[DFT (r2SCAN)] YHf3Ir2 [Fmm2]: phonon-limited resistivity at 300 K = 87.9 μΩ cm
[DFT (r2SCAN)] monoclinic K₂ThTe₃ [C2/m]: lattice thermal conductivity along a at 300 K by the Boltzmann equation in r2SCAN = 1.38 W/(m K), lattice thermal conductivity along b at 300 K by the Boltzmann equation in r2SCAN = 1.09 W/(m K), lattice thermal conductivity along c at 300 K by the Boltzmann equation in r2SCAN = 0.78 W/(m K), free path beyond which half of the heat is carried at 300 K by the Boltzmann equation in r2SCAN = 18.5 nm, mean lattice thermal conductivity with one isotope of each element at 300 K by the Boltzmann equation in r2SCAN = 1.06 W/(m K), share of the heat-carrying phonons' scattering that is by four-phonon collisions at 300 K by the Boltzmann equation in r2SCAN = 10.7 %
[DFT (r2SCAN)] monoclinic Ti₂NbC (11-2) surface [C2/m]: surface energy = 1.95 J/m2
[DFT (r2SCAN)] monoclinic Ba₃O₂Br [P2₁/m]: density = 4.27 g/cm³, energy above competing phases = 36 meV/atom, cohesive energy = 4.67 eV/atom, states at Fermi level = 0.21 per eV per atom
[DFT (r2SCAN)] tetragonal MgCdTe₂ [P-4m2]: energy of formation = -0.81 eV/atom
[r²SCAN+rVV10, from the Fermi surface] GeSb3Se6 [R3]: mean plasma frequency = 1.59 eV
[DFT (r2SCAN)] triclinic Zr₈GeSi₇ [P-1]: volume = 17.8 Å³/atom
[hybrid DFT (HSE06)] monoclinic Cu₂Al₂TeS₃ [C2]: lattice thermal conductivity along a at 300 K by the Boltzmann equation in HSE06 = 4.98 W/(m K), lattice thermal conductivity along b at 300 K by the Boltzmann equation in HSE06 = 3.86 W/(m K), lattice thermal conductivity along c at 300 K by the Boltzmann equation in HSE06 = 4.72 W/(m K), free path beyond which half of the heat is carried at 300 K by the Boltzmann equation in HSE06 = 126.8 nm, mean lattice thermal conductivity with one isotope of each element at 300 K by the Boltzmann equation in HSE06 = 4.54 W/(m K), share of the heat-carrying phonons' scattering that is by four-phonon collisions at 300 K by the Boltzmann equation in HSE06 = 13.4 %
[DD-r²SCANH with spin-orbit coupling] trigonal Mg₃As₂: excess of the least direct gap over the band gap by DD-r2SCANH = 0.27 eV
[DFT (r2SCAN)] hexagonal Sc₃Mg₂Pd₃ [P6₃/mcm]: spread of the superconducting gap over the Fermi surface in r2SCAN, with any correction for spin-orbit coupling = 43 %, London penetration depth without defects in r2SCAN, with any correction for spin-orbit coupling = 85 nm, coherence length without defects in r2SCAN, with any correction for spin-orbit coupling = 101 nm, product of λ and the phonons' mean square energy in r2SCAN, with any correction for spin-orbit coupling = 161 meV², logarithmic mean energy of the phonons that couple in r2SCAN, with any correction for spin-orbit coupling = 12.5 meV
[Boltzmann equation in r²SCAN] NaYS2 [R-3m]: share of the lattice thermal conductivity that is tunnelling between modes at 300 K by the Boltzmann equation in r2SCAN = 2.00 %, ratio of the best direction's lattice thermal conductivity to the worst's at 300 K by the Boltzmann equation in r2SCAN = 2.45, lattice thermal conductivity in its worst direction at 300 K by the Boltzmann equation in r2SCAN = 2.41 W/(m K), mean width of the phonons, as a share of their frequency, at 300 K by the Boltzmann equation in r2SCAN = 1.60 %, mean lattice thermal conductivity in r2SCAN at 300 K = 4.74 W/(m K)
[DFT (r2SCAN)] LiHo3Ge2O8F2 [C2/c]: lattice thermal conductivity along a at 300 K by the Boltzmann equation in r2SCAN = 2.64 W/(m K), lattice thermal conductivity along b at 300 K by the Boltzmann equation in r2SCAN = 2.71 W/(m K), lattice thermal conductivity along c at 300 K by the Boltzmann equation in r2SCAN = 2.84 W/(m K), free path beyond which half of the heat is carried at 300 K by the Boltzmann equation in r2SCAN = 38.9 nm, mean lattice thermal conductivity with one isotope of each element at 300 K by the Boltzmann equation in r2SCAN = 2.73 W/(m K), share of the heat-carrying phonons' scattering that is by four-phonon collisions at 300 K by the Boltzmann equation in r2SCAN = 7.4 %
[Eliashberg theory (on r²SCAN's linear response, with PBEsol's spin-orbit correction)] hexagonal LaAu₂Zn₃ [P6/mmm]: Sommerfeld coefficient γ in r2SCAN, with any correction for spin-orbit coupling = 15.24 mJ/(mol K²), superconducting temperature by anisotropic Eliashberg theory in r2SCAN, with any correction for spin-orbit coupling = 6.4 K, electron-phonon coupling λ = 1.04, superconducting temperature by isotropic Eliashberg theory = 5.8 K, spread of the superconducting gap over the Fermi surface in r2SCAN, with any correction for spin-orbit coupling = 70 %, London penetration depth without defects in r2SCAN, with any correction for spin-orbit coupling = 55 nm
[vdW-DF3-opt2] monoclinic Y₄NCl₅ [C2/m]: density = 4.15 g/cm³, energy above competing phases = 27 meV/atom, states at Fermi level = 0.06 per eV per atom
[Boltzmann equation in the hybrid HSE06] RaY2NiO5 [Immm]: share of the lattice thermal conductivity that is tunnelling between modes at 300 K by the Boltzmann equation in HSE06 = 13.00 %, mean width of the phonons, as a share of their frequency, in HSE06 at 300 K = 3.9 %
[r²SCAN+U] triclinic Ni₅(SO₃)₄Br₂ [P-1]: largest atomic moment = 1.70 μB, magnetisation = 0.00 T, lead of parallel spins over the best other order = -10 meV per magnetic atom
[DFT (r2SCAN)] monoclinic SrLaMgTaO₆ (012) surface [P2₁]: surface energy = 1.47 J/m2
[hybrid DFT (HSE06)] cuspidine-type La₄Ga₂O₉: volume = 16.3 Å³/atom; vs experimental value: volume 16.34 Å³/atom (diffraction)
[DFT (r2SCAN)] rhombohedral Ti₅VFe₄ [R-3m] (remark: the magnetic order is undecided): largest atomic moment = 1.94 μB, magnetisation = 0.24 T, size of the spin polarisation at Fermi level = 32 %, lead of parallel spins over the best other order = 1 meV per magnetic atom
[hybrid DFT (HSE06)] cubic Tl₃NbS₄ [I-43m]: theoretical least direct gap = 3.13 eV; vs experimental value: band gap 2.58 eV
[DD-r²SCANH with spin-orbit coupling] tetragonal SrTiN₂ [P4/nmm]: theoretical band gap = 2.07 eV; vs experimental value: band gap 1.63 eV (polycrystal, optical absorption edge)
[r²SCAN+rVV10, from the optical spectrum] orthorhombic Sc₃P [Pnma]: plasma energy of the free electrons = 1.19 eV
[DFT (r2SCAN)] tetragonal GdFe₂Ge₂ [I4/mmm] (remark: the magnetic order is undecided): net moment = 2.47 μB/atom
[r²SCAN+rVV10] rhombohedral InSnBr₃ (02-21) surface [R3c] (remark: perhaps lowered by a distortion): surface energy = 0.18 J/m2
[DFT (r2SCAN)] orthorhombic Pb₃O₄ [Pbam]: lattice thermal conductivity along a at 300 K by the Boltzmann equation in r2SCAN = 1.49 W/(m K), lattice thermal conductivity along b at 300 K by the Boltzmann equation in r2SCAN = 1.28 W/(m K), lattice thermal conductivity along c at 300 K by the Boltzmann equation in r2SCAN = 2.99 W/(m K), free path beyond which half of the heat is carried at 300 K by the Boltzmann equation in r2SCAN = 6.5 nm, mean lattice thermal conductivity with one isotope of each element at 300 K by the Boltzmann equation in r2SCAN = 1.92 W/(m K), share of the heat-carrying phonons' scattering that is by four-phonon collisions at 300 K by the Boltzmann equation in r2SCAN = 16.3 %
[DFT (r2SCAN)] monoclinic Ti₅O (110) surface [C2/c]: surface energy = 2.26 J/m2
[r²SCAN+rVV10] triclinic Ca₄Ge₄O₁₁ [P1]: density = 4.89 g/cm³, energy above competing phases = 139 meV/atom, cohesive energy = 5.41 eV/atom
[GW (G0W0 from r²SCAN)] breyite (CaSiO₃) [P-1]: theoretical band gap = 7.99 eV
[HSE06+D3] tetragonal Al₂SbAs [I-42d], temperature: 300: lattice thermal conductivity in its best direction at 300 K by the Boltzmann equation in HSE06 = 44.11 W/(m K), mean lattice thermal conductivity with one isotope of each element at 300 K by the Boltzmann equation in HSE06 = 43.50 W/(m K), share of the heat-carrying phonons' scattering that is by four-phonon collisions at 300 K by the Boltzmann equation in HSE06 = 14.7 %, free path beyond which half of the heat is carried at 300 K by the Boltzmann equation in HSE06 = 500.3 nm, lattice thermal conductivity along a at 300 K by the Boltzmann equation in HSE06 = 44.11 W/(m K), lattice thermal conductivity along b at 300 K by the Boltzmann equation in HSE06 = 44.11 W/(m K)
[an independent-particle absorption spectrum (r²SCAN, shifted to HSE06's gap)] calcite-type LuBO₃, gap: HSE06, wavelength: 470, thickness: 500: theoretical height of the onset of absorption above the band gap = 0.43 eV, refractive index at 470 nm = 1.80, birefringence at 470 nm = 0.057
[phonons alone in r²SCAN, at 300 K] Ni2CuB [Cmcm], spin-orbit: if heavy: phonon-limited resistivity at 300 K = 10.98 μΩ cm, mean free path of electrons at 300 K in r2SCAN, with any correction for spin-orbit coupling = 8.1 nm
[DFT (r2SCAN)] MAX-phase Hf₂GeC (10-11) surface: surface energy = 2.06 J/m2